Computed values

Mg2Si in Pnma, interstitial H / r²SCAN (remark: in a cell of 24 atoms) / binding energy of one added H atom: -0.47 eV / volume that one added H atom takes up: 4.8 Å³
Li2TeO4 in P4122 / r²SCAN+D4 / volume: 10.7 Å³/atom [measured: volume = 10.82 Å³/atom (diffraction)]
Hf7Re(P2O7)8 in P1 / r²SCAN / bulk modulus: 27 GPa
sulvanite-type Cu3VTe4 / r²SCAN+rVV10 / formation energy: -0.28 eV/atom